DFT results

crystal & space group & case & functional & remark & result & expt. \\
\hline
BaSnZr$_2$O$_6$ & #25 & - & MACE-MPA-0 (machine-learned potential) & - & lowest optical phonon frequency at Γ (imaginary shown as negative) 25.18 1/cm & - \\
Rb$_2$CdF$_2$Cl$_2$ & #123 & - & rev-vdW-DF2 & - & theoretical E$_g$ 3.21 eV & - \\
ordered Ta$_{0.25}$Nb$_{0.75}$As$_{0.5}$P$_{0.5}$ & #8 & -2.4% [010] uniaxial strain & DFT (PBE) & - & a-axis lattice constant 12.16 angstrom; b-axis length 3.322 angstrom; unit cell dimension c 6.890 angstrom; crystal density 8.345 g/cm³; mean NN distance 2.553 angstrom; shortest As–X distance (X in the first shell) 2.604 angstrom & - \\
HgTe & P3221 & - & PBE+D3(BJ)-ATM+SOC & - & V/N 30.3 Å³/atom & HgTe (F-43m): volume = 33.70 Å³/atom (diffraction) \\
Co$_3$Pd$_5$Ni$_2$ & #156 & - & SevenNet-l3i5 (machine-learned potential) & - & Voigt–Reuss–Hill shear modulus 61.15 GPa; VRH Young's modulus 165.6 GPa; single-crystal elastic constant C11 269.7 GPa; single-crystal elastic constant C12 158.1 GPa; single-crystal elastic constant C13 124.2 GPa; single-crystal elastic constant C33 349.0 GPa & - \\
ordered In$_{0.125}$Ga$_{0.75}$Al$_{0.125}$N & #111 & ε$_{biax}$ = +1.2% in the (001) plane & HSE06@PBE & - & theoretical E$_g$ 2.48 eV & - \\
ordered Sn$_{0.75}$Ge$_{0.25}$Se & - & 2D form & DFT-LDA & - & theoretical minimum direct band gap 1.113 eV & - \\
t-Se & - & pressure: 1 GPa & DFT-LDA & - & V/N 22.2 Å³/atom & Se (P3121) at ambient pressure: volume = 26.10 Å³/atom (diffraction) \\
Mo3ReS6Se2 & Cm & -2.25% biaxial strain in the (100) plane, other dimensions held & GFN1-xTB (tight binding) & - & electronic density of states near the Fermi level (within about 0.4 eV) 0.245 states/eV per atom & - \\
ordered Na$_2$S$_{0.5}$Se$_{0.5}$ & #123 & ε$_{biax}$ = +2% in the (001) plane & PBE0@PBE & - & theoretical E$_g$ 3.79 eV & - \\
HfNbSe$_4$ & #10 & - & DFT (PBE) & - & electronic density of states near the Fermi level (within about 0.2 eV) 0.418 states/eV per atom & - \\
Rb$_2$InCuCl$_6$ & #225 & ε$_{biax}$ = +1.2% in the (001) plane & DFT (PBEsol) & - & energy difference ΔE with respect to the unstrained lattice -0.083 meV/atom; mean in-plane stress σ$_∥$ (positive = tensile) 0.135 GPa & - \\
Sr$_7$MnIr$_2$O$_{12}$ & #155 & - & PBE+U & - & V/N 14.7 Å³/atom & - \\
NiRu2Co & P-6m2 & - & DFT (PBEsol) & - & E$_f$ 0.14 eV per atom & - \\
Nb$_2$AlC MAX phase & - & pressure: 3 GPa & DFT (PBE) & - & relative volume variation -1.645 % & - \\
ordered Ga$_{0.5}$Al$_{0.5}$Bi & #115 & lattice fixed to that of GaAlSb$_2$ & r2SCAN+rVV10 & doubtful & single-crystal elastic constant C44 26.33 GPa; isotropic Poisson ratio (VRH) 0.369; polycrystalline longitudinal elastic wave velocity v$_l$ 3.593 km/s; v$_t$ (polycrystal) 1.639 km/s; θ$_D$ from the mean sound velocity 179.4 K & - \\
Ti$_6$CN$_5$ & #164 & - & DFT (PBE) & - & E$_f$ -1.61 eV per atom & - \\
GeSi2N4 & Cc & -0.8% uniaxial strain along [010] & PET-MAD-S 1.6+D3(BJ) (machine-learned potential) & - & V/N 10.0 Å³/atom & - \\
MgAu2CrF7 & Imma & - & r2SCAN meta-GGA & - & maximum local spin moment 2.860 μ_B & - \\
GeSb$_2$S$_2$Te$_2$ & #160 & ε$_{biax}$ = +2% in the (0001) plane & DFT-LDA & - & electron effective mass 0.15 m_e & - \\
In$_2$Si$_2$O$_7$ & #12 & ε$_{biax}$ = +1.5% in the (100) plane & DFT-LDA & - & longest center-to-vertex distance in the In coordination polyhedron 2.214 angstrom; strain perpendicular to the (100) plane -1.419 % & - \\
ordered Ge$_{0.25}$Si$_{0.75}$ & #12 & - & DFT (PBE) & - & V/N 21.2 Å³/atom & - \\
ordered Si$_{1.5}$Ge$_{0.5}$C & #156 & - & MACE-MPA-0 (machine-learned potential) & - & V/N 13.4 Å³/atom & - \\
FeP$_2$F$_{12}$ & #122 & - & PBE+U & - & net spin moment 0.27 μB/atom & - \\
GaKO$_2$ & #194 & - & DFT (PBEsol) & - & theoretical minimum direct band gap 1.323 eV & - \\
In2SeS & R3m & - & PBE+D3(BJ) & - & V/N 27.8 Å³/atom & - \\
fluorite-type SnO$_2$ & - & - & DFT-LDA & doubtful: the gap is so narrow that the bands may be crossed or inverted & theoretical minimum direct band gap 1.426 eV & SnO2 (P42/mnm): band gap = 3.5 eV (n-type electrode) \\
Ti$_2$W$_3$CN$_4$ & #156 & ε$_{biax}$ = -1.5% in the (0001) plane & MS2 & - & electronic density of states near the Fermi level (within about 0.2 eV) 0.383 states/eV per atom & - \\
Cr2AlF9 & Cmcm & - & r2SCAN meta-GGA & - & maximum local spin moment 2.840 μ_B & - \\
SrScSn$_2$Si$_2$ & #38 & ε$_{biax}$ = -1% in the (001) plane & DFT (PBEsol) & - & theoretical E$_g$ 0.00 eV & - \\
NaSb$_2$NbO$_6$ & #99 & pressure: 4 GPa & rev-vdW-DF2 & - & electron effective mass 0.54 m_e & - \\
Mn$_2$SiB & #31 & - & DFT (PBEsol) & - & electronic density of states near the Fermi level (within about 0.2 eV) 0.547 states/eV per atom; degree of spin polarisation around E$_F$ -51.01 %; maximum local spin moment 1.774 μ_B & - \\